First-principles data

* ZrSrO₃ (space group R-3): r2SCAN meta-GGA atomic volume 15.0 Å³ per atom; vs observed: ZrSrO3 (Pnma): volume = 13.79 Å³/atom (diffraction)
* Sr2Au3Ga6 (space group P-62m): r2SCAN meta-GGA atomic volume 21.3 Å³ per atom
* KBN2H6 (space group P21): r2SCAN+rVV10 atomic volume 9.1 Å³ per atom
* TaNb2Fe8Al (space group P3m1): r2SCAN meta-GGA atomic volume 13.3 Å³ per atom
* AgMg₅ (space group P4/mmm): r2SCAN meta-GGA atomic volume 21.0 Å³ per atom
* ZrSc₂ (space group C2/c): r2SCAN meta-GGA atomic volume 24.2 Å³ per atom
* Sn₂InAg₂ (space group P-1): r2SCAN meta-GGA atomic volume 23.6 Å³ per atom
* VGaAl (space group Cmmm): r2SCAN meta-GGA atomic volume 15.3 Å³ per atom
* HfPoSe₄ (space group P2/m): r2SCAN+rVV10 atomic volume 27.6 Å³ per atom
* SnCe₂Tl₃S₆ (space group C2/m): r2SCAN+rVV10 atomic volume 27.2 Å³ per atom
* Ga₃Pd₂Rh (space group P4/mmm): r2SCAN meta-GGA atomic volume 14.2 Å³ per atom
* Np₅CeS₆ (space group C2/m): r2SCAN meta-GGA atomic volume 22.8 Å³ per atom
* Ru₂AgCsO₈ (space group R-3): r2SCAN meta-GGA atomic volume 17.7 Å³ per atom
* Os₄Y₃Si₁₂ (space group Cmce): r2SCAN meta-GGA atomic volume 16.1 Å³ per atom
* Ac₂TeSe₂ (space group P-3m1): r2SCAN+rVV10 atomic volume 35.5 Å³ per atom
* Ir₄ScB (space group P6/mmm): r2SCAN meta-GGA atomic volume 14.9 Å³ per atom
* Cu₂Ag₅F₁₂ (space group C2/m): r2SCAN meta-GGA atomic volume 13.6 Å³ per atom
* Zn₂Cd₂NaAs₃ (space group R-3m): r2SCAN meta-GGA atomic volume 22.8 Å³ per atom
* GaPt₄Sc₂Ge (space group Amm2): r2SCAN meta-GGA atomic volume 16.6 Å³ per atom
* Sr2EuCu2GaO7 (space group Ima2): r2SCAN+U atomic volume 13.1 Å³ per atom
* RbBaSiO₄H (space group P2₁): r2SCAN meta-GGA atomic volume 15.8 Å³ per atom
* Mg3TaIr4 (space group P4/mmm): r2SCAN meta-GGA atomic volume 15.0 Å³ per atom
* PbRb₃Ge₂Cl₉ (space group P-3m1): r2SCAN+rVV10 atomic volume 30.3 Å³ per atom
* Pd₆CrTa (space group P4/mmm): r2SCAN meta-GGA atomic volume 15.1 Å³ per atom